| Formula | Space group | Case | Theory | Remark | Result | lab value |
|---|---|---|---|---|---|---|
| orthorhombic Ca₃PbS₄ | Cmmm | - | G0W0 with the Wannier-Mott model (from r2SCAN) | with the binding by the Wannier-Mott model | lowest G₀W₀-BSE excitation energy at Q = 0 3.82 eV | - |
| pyrite IrO₂ | - | - | r²SCAN | - | magnetic moment 0.21 μB per atom | - |
| LaCoSi3 | I4mm | - | r²SCAN | - | mean E_vac for a set of vacancies 1.59 eV | - |
| cubic MnRhPo | F4̄3m | - | r²SCAN | - | magnetic moment 1.40 μB per atom | - |
| Ba2NiPtO6 | P-3m1 | - | r2SCAN+U | - | heat of formation -1.84 eV/atom | - |
| Sr2HfSi8O20 | I422 | ion: Mn2+ | r2SCAN+U, scaled to measurement | - | Mn²⁺ luminescence energy from r2SCAN+U 2.47 eV | - |
| MgZrO3 | R3c | - | HSE | - | ε_inf 3.81; frequency of the softest optical mode at the Brillouin-zone center 198 cm^-1; ω_max(Γ) with LO–TO splitting 764 cm^-1 | - |
| tetragonal GeO₂ | - | - | r²SCAN | - | electronic dielectric permittivity εel (r2SCAN meta-GGA) 4.03 | electronic permittivity = 4.1 (in the basal plane) |
| rhombohedral NaLa₃O₅ | R3̄m | - | r²SCAN | - | shear modulus G 36 GPa; Young's modulus E 99 GPa | - |
| monoclinic CsLi₂TaSi₄O₁₂ | C2 | - | HSE | - | calculated minimum direct band gap 6.35 eV | - |
| monoclinic AgW₂Se₂S₂I | Pc | - | r2SCAN+rVV10 | - | density ρ 7.37 g/cm^3; energy relative to the most stable decomposition products 26 meV/atom; cohesive energy 4.74 eV/atom | - |
| monoclinic Ac₂MgZrTe₆ | P2₁/c | - | HSE | - | calculated minimum direct band gap 1.29 eV | - |
| Lu2HfO4Se | R-3m | - | r²SCAN | no self-trapped carrier was found | energy gain upon hole self-trapping 0.00 eV | - |
| rhombohedral Pd₄Ag₃Hg | R3̄m | - | r²SCAN | - | heat of formation -0.10 eV/atom | - |
| ZrCuSiAs-type LaZnAsO(102) slab | - | - | the study of adsorption in HSE06 (starting from r2SCAN+rVV10's structures) | - | C adsorption energy (HSE06) 5.58 eV | - |
| Mo3Sb | Pm-3n | - | a learned potential, on slabs that it relaxed and DFT didn't | - | Wulff-averaged surface energy from slabs optimized by a machine learning interatomic potential without DFT relaxation 2.31 J/m^2; surface area share of the dominant form in the equilibrium morphology (slabs relaxed by ML potential, not DFT) 42 %; flatness of the equilibrium crystal shape from slabs relaxed with a machine-learning potential rather than DFT 1; elongation of the equilibrium crystal shape from slabs relaxed with a machine-learned potential rather than DFT 1; sphericity Ψ of the Wulff construction from slabs optimized with a machine-learned interatomic potential and not with DFT 0.98 | - |